[r²SCAN+D4] copper(I) sulfide (P42_12): magnetic moment per atom = 0.00 Bohr magnetons per atom
[r²SCAN, of the electrons alone, at long wavelengths] Li4BN2(N3) (C2/m): RI = 1.728, refractive index anisotropy (Δn) = 0.428
[DFT-r2SCAN] K2TiTeO6 (Fm-3m): electron effective mass for density of states calculations = 0.92 m_e, minimum directional electron effective mass = 0.45 m_e, m*_e along the heaviest axis = 0.45 m_e, energy separation to the next conduction band at the CBM = 0.93 eV, density of states effective mass of holes m_dh = 7.03 m_e, minimum eigenvalue of the hole effective-mass tensor = 1.86 m_e
[DFT-HSE06] potassium hexahydridoplatinate (Fm-3m): computed E_g = 4.93 eV
[r²SCAN+rVV10] sodium hexafluorobismuthate (R-3): volume per atom = 14.7 Å3/atom; vs measured: volume = 16.36 Å³/atom (diffraction)
[r²SCAN+rVV10] Cs2PdF4 (P4/mmm): enthalpy of formation = -2.41 eV per atom
[DFT-HSE06] BiZnO3 (R3): enthalpy of formation = -1.09 eV per atom
[DFT-r2SCAN] GdIr2Si2 (P4/nmm): magnetic moment per atom = 0.00 Bohr magnetons per atom
[DFT-PBEsol] Ba3PdGa5 (P-62m): magnetic moment per atom = 0.00 Bohr magnetons per atom
[HSE06+D3] indium selenide bromide (Pmmn): computed E_g = 1.83 eV
[DFT-PBEsol] Mo5Re3 (P-4m2): intrinsic (phonon-limited) resistivity along the easy transport direction at 300 K = 52.26 uOhm cm, electrical resistivity anisotropy ratio (max/min) = 1.06, ρ_ph(77 K) from Ziman's resistivity formula = 8.24 uOhm cm, temperature coefficient of the phonon-limited resistivity at 300 K = 0.36 % per K, Drude scattering time τ at 300 K = 3.8 fs, ħω_p (PBEsol) = 4.93 eV
[DFT-r2SCAN] Mo5NiGe2 (I4/mcm), element: Ni: mean screening shift of the Ni 2p3/2 core level = -0.43 eV
[DFT-r2SCAN] lithium hexafluoroarsenate (Fm-3m): ρ_calc = 3.08 g cm⁻³, decomposition energy (negative if stable) = 16 meV per atom, atomisation energy per atom = 3.79 eV per atom
[an independent-particle absorption spectrum (r²SCAN+rVV10, shifted to HSE06's gap)] MgGe2As2S2 (P-3m1), gap: HSE06, wavelength: 589, thickness: 500: computed absorption onset relative to the band gap = 0.18 eV, optical constant n at 589 nm = 3.33, birefringence at 589 nm = 0.351
[DFT-r2SCAN] Ti3W2Zn (P-3m1): magnetic moment per atom = 0.00 Bohr magnetons per atom
[Boltzmann equation in r²SCAN] Na2WO4 (Fd-3m), temperature: 300: isotropic average of the lattice thermal conductivity at 300 K at the r2SCAN level = 2.42 W/(m·K), smallest principal value of the lattice thermal conductivity tensor at 300 K from the Boltzmann transport equation with r²SCAN = 2.42 W/(m·K), κ_ph anisotropy ratio (max/min, 300 K, r2SCAN-BTE) = 1.00, mean ratio of phonon line width to phonon frequency at 300 K (DFT-BTE, r2SCAN) = 3.1 %, proportion of κ_L due to wave-like phonon tunnelling at 300 K (Boltzmann equation, r2SCAN) = 13 %
[DFT-r2SCAN] LiSn3 (Pm-3m): magnetic moment per atom = 0.00 Bohr magnetons per atom
[DFT-r2SCAN] RbNaBeI4 (Pnma): ρ_calc = 3.61 g cm⁻³, decomposition energy (negative if stable) = 17 meV per atom, atomisation energy per atom = 2.72 eV per atom
[r²SCAN+rVV10, averaged at 300 K] InSb2S4Cl (P21/m): ⟨m_h*⟩ = 2.10 m_e
[DFT-r2SCAN] Li2RhCu (P-6m2): ρ_calc = 5.80 g cm⁻³, decomposition energy (negative if stable) = 49 meV per atom, atomisation energy per atom = 3.19 eV per atom, density of states at the Fermi level = 0.46 per eV per atom
[DFT-HSE06] HgGeF6 (R-3): computed minimum direct energy gap = 4.96 eV
[DFT-r2SCAN] Sr2AuAs (Fm-3m): static k value = 33.3
[vdW-DF-cx] lanthanum nitride (P4/nmm): volume per atom = 18.2 Å3/atom; vs measured: LaN (Fm-3m): volume = 18.30 Å³/atom (diffraction)
[a learned potential, on a structure that the potential relaxed and DFT didn't] LuNiOsH6 (F-43m): equilibrium volume V_0 from ML force field relaxation only (no DFT relaxation) = 8.21 Å3/atom, MLFF formation energy E_form of the MLFF-optimised structure without DFT re-optimisation = -0.227 eV per atom, ML-potential decomposition energy (negative if stable, structure relaxed by the potential and not by DFT) = 86 meV per atom
[r²SCAN, averaged at 300 K] AgInP2Se6 (R3): ⟨m_h*⟩ = 1.84 m_e
[DFT-r2SCAN] DySCl (Pmmn): ion-clamped dielectric constant = 4.19
[DFT-r2SCAN] TeS7 (Cm): enthalpy of formation = 0.03 eV per atom
[PBEsol, at 300 K with vibrations] LaPdGe2 (Cmcm): finite-temperature volume V at 300 K (DFT-PBEsol, vibrations included) = 20.81 Å3/atom
[DFT-HSE06] tetragonal barium carbide: magnetic moment per atom = 0.00 Bohr magnetons per atom
[DFT-PBE] ZnPdCl5 (I-4): magnetic moment per atom = 0.00 Bohr magnetons per atom
[r²SCAN+rVV10] CaSn3S4 (Cmc2_1): magnetic moment per atom = 0.00 Bohr magnetons per atom
[anisotropic Eliashberg theory in PBEsol, with spin-orbit coupling] cubic Laves phase LaPt2: anisotropic Migdal–Eliashberg critical temperature T_c with spin–orbit coupling (SOC) = 0.0 K